gamma-S3O9 (Pna21): theory against experiment

### Formation energy
| source | value | notes |
|---|---|---|
| experiment | -447.4 kJ/mol for SO3, or -1.159 eV/atom | formation enthalpy, γ, single crystal, 298 K |
| r2SCAN+rVV10 | -1.155 eV/atom | calculated |

### Density
| source | value | notes |
|---|---|---|
| experiment | 2290 kg/m³, or 2.29 g/cm³ | gamma, 263 K |
| r2SCAN+rVV10 | 2.46 g/cm³ | calculated |

### Volume
| source | value | notes |
|---|---|---|
| experiment | 14.49 Å³/atom | diffraction |
| r2SCAN+rVV10 | 13.5 Å³/atom | calculated |